First-principles data

orthorhombic strontium manganese hafnium nitride SrMn₃HfN₅ (space group Pmmn) / r²SCAN / V/N: 12.9 A^3/atom
trigonal Ba-Al-Sn compound BaAlSn₃ (space group P3̄) / r²SCAN / V/N: 32.9 A^3/atom
monoclinic platinum germanide Pt₄Ge₅ (space group P2₁/m) / r²SCAN / V/N: 17.4 A^3/atom
monoclinic CaCI (space group C2/m) / r2SCAN+rVV10 / V/N: 27.4 A^3/atom
tetragonal Fe-Ga-Sn compound FeGa₂Sn (space group P4̄2₁m) / r²SCAN / V/N: 17.8 A^3/atom
TmY3Se3S3 (space group I213) / r²SCAN / V/N: 26.9 A^3/atom
monoclinic magnesium rhenium nitride MgReN₃ (space group C2/c) / r²SCAN / V/N: 13.4 A^3/atom
Cs3TlSc2Te6 (space group C2/c) / HSE06 / V/N: 47.5 A^3/atom
orthorhombic strontium cadmium gallium oxide SrCdGa₄O₈ (space group Imm2) / r²SCAN / V/N: 13.3 A^3/atom
hexagonal MnGeS₃ (space group P6₃/mmc) / r2SCAN+rVV10 / V/N: 19.9 A^3/atom
monoclinic lanthanum niobium oxide La₂NbO₄ (space group Cm) / r²SCAN / V/N: 15.6 A^3/atom
tetragonal sodium calcium copper chloride NaCaCuCl₄ (space group P4₁22) / r²SCAN / V/N: 23.6 A^3/atom
triclinic yttrium tantalum telluride Y₂TaTe₅ (space group P1̄) / r2SCAN+rVV10 / V/N: 32.7 A^3/atom
orthorhombic Y-Ni compound YNi₂ (space group Cmcm) / r²SCAN / V/N: 15.9 A^3/atom; vs measured: YNi2 (Fd-3m): volume = 15.43 Å³/atom (diffraction)
monoclinic titanium indium boride Ti₄In₃B₂ (space group Pm) / r²SCAN / V/N: 15.9 A^3/atom
monoclinic Mn₄SiB₂ (space group C2/m) / r²SCAN / V/N: 10.0 A^3/atom
orthorhombic nickel indium oxide NiIn₃O₆ (space group Ibca) / r2SCAN+U / V/N: 12.2 A^3/atom
Ru3Ge2 (space group Pnma) / r²SCAN / V/N: 14.0 A^3/atom
Sr3NiZn2Sb4 (space group Cm) / r²SCAN / V/N: 27.3 A^3/atom
V2MoO5 (space group P21/c) / r2SCAN+U / V/N: 10.6 A^3/atom
monoclinic calcium cobalt carbide CaCoC (space group P2₁/c) / r²SCAN / V/N: 14.3 A^3/atom
Y8MnFe3Sc3AlO24 (space group Cc) / r²SCAN / V/N: 11.5 A^3/atom
rhombohedral rubidium iron oxide Rb₁₃Fe₁₇O₃₂ (space group R3) / r2SCAN+U / V/N: 17.2 A^3/atom
orthorhombic molybdenum oxide Mo₅O₁₂ (space group Pbcn) / r2SCAN+U / V/N: 18.1 A^3/atom
triclinic barium silver carbide Ba₂AgC (space group P1̄) / r²SCAN / V/N: 35.6 A^3/atom
monoclinic CuNiCoFeO₄ (space group Pm) / r2SCAN+U / V/N: 11.0 A^3/atom
triclinic P₂O₂Te (space group P1) / r2SCAN+rVV10 / V/N: 19.0 A^3/atom
hexagonal indium titanium oxide InTiO₃ (space group P6₃/mmc) / r2SCAN+U / V/N: 12.0 A^3/atom
monoclinic bismuth iridium telluride Bi₂IrTe₅ (space group P2/m) / r2SCAN+rVV10 / V/N: 31.2 A^3/atom
triclinic scandium zirconium oxide Sc₂ZrO₅ (space group P1), treated as non-magnetic / r2SCAN+rVV10 / V/N: 11.9 A^3/atom
Bi2PoTe2 (space group R-3m) / rev-vdW-DF2 / V/N: 35.5 A^3/atom
hexagonal chromium aluminum carbide Cr₅AlC₄ (space group P6₃/mmc) / r²SCAN / V/N: 10.0 A^3/atom